Calculated properties

* β-sodium disulfide(11-20) slab (#194), 11.1 Å thick film: DFT (PBEsol) calculated smallest direct gap 1.219 eV
* ordered Hf0.5Zr0.5O2(100) slab (#12), 17.7 Å thick film: DFT (PBE) (remark: doubtful: the cells may differ in a second way, such as a distortion that only some of them made, so their differences needn't come from the stated change) calculated smallest direct gap 3.871 eV
* Pb5SSe2Te2 (R3m), (010) surface, 8.8 Å film: HSE03 calculated smallest direct gap 1.467 eV
* zirconium germanate(010) slab (#65), 13.5 Å thick film: HSE06@PBE calculated smallest direct gap 3.011 eV
* cubic zirconium oxysulfide(001) slab, 8.5 Å thick film: HSE06@PBE calculated smallest direct gap 3.395 eV
* ilmenite lithium niobate(0001) slab, 9.5 Å thick film: HSE06@PBE calculated smallest direct gap 6.016 eV [observed: bulk LiNbO3 (R3c): smallest direct gap 4.0 eV (single crystal, 298 K, direct transition)]
* WSSe (#164), isolated sheet, number of layers: 2: DFT-LDA calculated smallest direct gap 1.690 eV [observed: WSSe (alloy, P63/mmc): optical gap 1.77 eV (1 layer, micro-photoluminescence peak)]
* CdS (P63mc), (10-10) surface, 10.9 Å film: DFT (PBE) calculated smallest direct gap 1.166 eV [observed: bulk CdS (F-43m): band gap 2.5 eV]